Calculated properties

At the GFN1-xTB (tight binding) level, Pt8Zr (I4/mmm) shows an atomic volume of 18.0 Å^3/atom.

According to MACE-MPA-0 (machine-learned potential), D019 Fe3Ge (No. 194) has an atomic volume of 12.1 Å^3/atom. In experiments on it, the volume is 12.21 Å³/atom (diffraction).